Compound; Space group; System; observed; Theory; Remark; Result
In2GaAlO4; P-3m1; -; -; DFT (PBEsol); doubtful; "elastic stiffness c44 51.54 GPa; VRH Poisson's ratio 0.261; isotropic aggregate VP 6.284 km/s; polycrystalline shear wave velocity 3.576 km/s; Debye temperature from elastic constants 514.4 K"
ordered Mg0.5Zn0.5Se; R-3m; at 0.5 GPa; -; PET-MAD-S 1.6 (machine-learned potential); -; frequency of the lowest Γ-point optical mode (negative values denote imaginary frequencies) 67.00 1/cm
Sc2RuBiO6; R3; -0.75% biaxial strain in the (0001) plane; -; DFT (PBE); -; magnetic moment 0.10 μB/atom
orthorhombic perovskite NaTaO3; Pnma; -2% uniaxial strain along [001]; -; DFT (PBE); -; "energy relative to the unstrained structure 3.331 meV/atom; uniaxial stress σ (positive in tension) -4.156 GPa"
NbS2; -; 2D form; -; DFT (PBE); -; density of states N(E) averaged over approximately EF ± 0.2 eV 0.890 states/eV per atom
L10 FePt; -; -; -; AM05; doubtful: it includes the strain energy of another functional's geometry; energy per atom referenced to the CsCl-type structure -195.3 meV/atom
NaTiSSe; Pmm2; -; -; DFT-LDA; -; magnetic moment 0.19 μB/atom
Rb2CdSeSO6; R-3m; R-3m order with 100% unlike pairs; -; DFT-LDA; -; CBM effective mass 0.64 mₑ
delafossite CuInO2; R-3m; +1% biaxial strain in the (10-10) plane; unstrained CuInO2 (3-layer polytype, R-3m): highest zone-centre phonon 678 cm⁻¹ (powder, Raman); DFT-LDA; without LO-TO splitting; top zone-centre optical mode 661 1/cm
Pd3Ni5Si8; Pm; -1.5% biaxial strain in the (010) plane; -; MACE-MPA-0 (machine-learned potential); -; "energy relative to the unstrained structure 2.552 meV/atom; ⟨σ∥⟩ (tension positive) -2.000 GPa"
RuO2; P42/mnm; +1% uniaxial strain along [001]; unstrained RuO2 (P42/mnm): volume 10.46 Å³/atom (diffraction); r2SCAN meta-GGA; -; average volume per atom 10.4 Å³ per atom
HfF2I2; Cmmm; +1.6% uniaxial strain along [100]; -; SevenNet-l3i5+D3(BJ) (machine-learned potential); -; "energy relative to the unstrained structure 3.728 meV/atom; uniaxial stress σ (positive in tension) 2.367 GPa"